First-principles data

cubic tripotassium antimonide (Fm-3m); PBEsol (remark: doubtful); harmonic average of the effective mass of holes over crystal directions 0.430 m_0
NaLiO (F-43m); PBEsol; crystal density 2.225 g cm⁻³; mean NN distance 2.233 Å; mean bond length at the Li site for 4-fold coordination 2.233 Å; mean bond length at the Na site for 4-fold coordination 2.233 Å
rhodium(IV) oxide (RhO<sub>2</sub>) (P4<sub>2</sub>/mnm), at 1.5 GPa; MACE-MPA-0 (machine-learned potential); cell volume per atom 11 Å³ per atom
silver monobromide (AgBr) (F-43m); PBE0; calculated E<sub>g</sub> (direct) 2.611 eV [measured: AgBr (phase not stated): smallest direct gap 4.44 eV (4.2 K, exciton peak plus binding energy, optical absorption)]
IrRhAl<sub>2</sub> (P4/mmm); PW91; calculated band gap 0.0 eV
yttrium thiophosphate (YPS<sub>4</sub>) (I-4); optB88-vdW; cell volume per atom 23 Å³ per atom [measured: YPS4 (I41/acd): volume 22.47 Å³/atom (diffraction)]
Ti<sub>2</sub>MoB<sub>6</sub> (R-3m); PBE; polycrystalline longitudinal elastic wave velocity v<sub>l</sub> 10.32 km s⁻¹; speed of sound (shear waves, polycrystal) 6.523 km s⁻¹; Debye temperature (elastic) 1043 K
ordered Hf<sub>0.5</sub>Ti<sub>0.5</sub>Si<sub>2</sub> (F222); r²SCAN; density of states within about 0.2 eV of the Fermi energy 0.317 states/eV per atom; Hill shear modulus 113.1 GPa; Hill-averaged Young's modulus 268.4 GPa; intraband plasma frequency ω<sub>p</sub> (isotropic average) 5.567 eV; directionally averaged resistivity–mean free path product 12.19 10⁻¹⁶ Ω m²; VRH Poisson's ratio 0.187
zinc-blende gallium monoarsenide; PBEsol on HSE06 bands + SOC; direction-averaged μ<sub>e</sub> at 300 K 9116 cm²/(V s); average in-plane electron mobility at 300 K (strain plane) 9116 cm²/(V s); electron mobility perpendicular to the strained plane at 300 K 9116 cm²/(V s); p-type carrier mobility at 300 K (orientational average) 399.9 cm²/(V s); mean in-plane hole mobility at 300 K (plane of strain) 399.9 cm²/(V s); p-type carrier mobility at 300 K, perpendicular to the plane of applied strain 399.9 cm²/(V s) [measured: electron mobility 8000 cm²/(V s) (295 K, Hall mobility), hole mobility 400 cm²/(V s) (zincblende, 300 K, pure)]
NaAu2 (Fd-3m); PET-OMAD-S (machine-learned potential); Hill shear modulus 29.65 GPa; Hill-averaged Young's modulus 79.48 GPa; elastic stiffness c11 110.4 GPa; elastic stiffness c12 69.22 GPa; elastic stiffness c44 37.88 GPa; VRH Poisson's ratio 0.340
HfCd3 (I4/mmm); PBEsol; basal-plane ρ<sub>e</sub>-ph at 300 K 34.52 micro-ohm cm; 300 K lattice-scattering resistivity along c 37.28 micro-ohm cm; electron-phonon coupling constant λ 0.692; mean free path of electrons at 300 K 4.077 nm
Ti3Al (P63/mmc), at 4.5 GPa; PBEsol; calculated band gap 0.0 eV [measured: Ti3Al (P63/mmc) at ambient pressure: band gap 0 eV (metallic, no gap)]
NbTa2VC4 (P4/mmm); MACE-MPA-0 (machine-learned potential); elastic stiffness c44 162.8 GPa; VRH Poisson's ratio 0.253; polycrystalline longitudinal elastic wave velocity v<sub>l</sub> 7.581 km s⁻¹; speed of sound (shear waves, polycrystal) 4.360 km s⁻¹; Debye temperature (elastic) 653.0 K
RuPdSi<sub>2</sub> (P4/mmm); PBEsol; bulk modulus K 218 GPa
ordered Ta<sub>0.5</sub>Nb<sub>0.5</sub>C (P-6m2); r²SCAN; formation energy -0.6 eV/atom
B2 ruthenium monoaluminide; PBEsol; resistivity ρ at 300 K 7 micro-ohm cm [measured: resistivity 14.3 μΩ cm (polycrystal, 300 K, van der Pauw)]
Sc4SbP3 (Pm-3m); PBEsol; Hill shear modulus 57.51 GPa; Hill-averaged Young's modulus 143.2 GPa; max. Γ phonon freq. (computed cell) 333.6 cm⁻¹; mixing enthalpy with respect to Fm-3m ScSb and Fm-3m ScP 106.8 meV/atom; VRH Poisson's ratio 0.245; polycrystalline longitudinal elastic wave velocity v<sub>l</sub> 6.404 km s⁻¹
YAlN<sub>2</sub> (P3m1), -3% biaxial strain in the (0001) plane; PBEsol; electron effective mass 0.27 m_0
AlBN<sub>2</sub> (P-4m2); MACE-MPA-0 (machine-learned potential); formation energy -1.1 eV/atom
ZnSiO3 (R-3c); PBE (remark: doubtful: it includes the strain energy of another functional's geometry); formation energy -1.9 eV/atom [measured: ZnSiO3 (phase not stated): formation enthalpy -1263 kJ/mol (298 K)]
TaZrC<sub>2</sub> (P4/mmm); WC; formation energy -0.8 eV/atom
AuSn3 (Pm-3m); PBEsol; bulk modulus K 71 GPa
ordered Sn<sub>0.75</sub>Si<sub>0.25</sub>O<sub>2</sub> (Immm); rigid-ion Morse (force field); speed of sound (shear waves, polycrystal) 4.227 km s⁻¹; Debye temperature (elastic) 629.7 K
D022-TiGa<sub>3</sub> (I4/mmm), -0.5% biaxial strain in the (001) plane; PBEsol; cell volume per atom 15 Å³ per atom [measured: unstrained TiGa3 (I4/mmm): volume 15.75 Å³/atom (diffraction)]
Ca<sub>2</sub>ZnN<sub>2</sub> (I4/mmm); TPSS; cell volume per atom 16 Å³ per atom [measured: volume 16.26 Å³/atom (diffraction)]
wurtzite AlN (P63mc), at 3 GPa; mBJ; calculated E<sub>g</sub> (direct) 5.456 eV [measured: AlN (hexagonal, P63mc) at ambient pressure: band gap 6.3 eV]
cubic dimagnesium silicide, +1.6% uniaxial strain along [111], other dimensions held; PBE; calculated E<sub>g</sub> (direct) 1.807 eV [measured: unstrained Mg2Si (Fm-3m): smallest direct gap 2.17 eV]
osbornite (titanium(III) nitride), +1.2% uniaxial strain along [001]; MEAM (force field); cell volume per atom 10 Å³ per atom [measured: unstrained TiN (Fm-3m): volume 9.51 Å³/atom (diffraction)]
ordered In<sub>0.5</sub>Al<sub>0.5</sub>N (P3m1), -1.6% biaxial strain in the (0001) plane; PBE; cell volume per atom 13 Å³ per atom
delafossite ScCuO2 (R-3m); PET-OMAD-S (machine-learned potential) (remark: without LO-TO splitting); maximum zone-center phonon frequency (no LO-TO splitting) 687 cm⁻¹
antifluorite dipotassium hexachloroplatinate; PBEsol; bulk modulus K 16 GPa
ordered Ge<sub>0.25</sub>Si<sub>0.75</sub> (P3m1); GW (G0W0 from PBE); calculated band gap 0.9 eV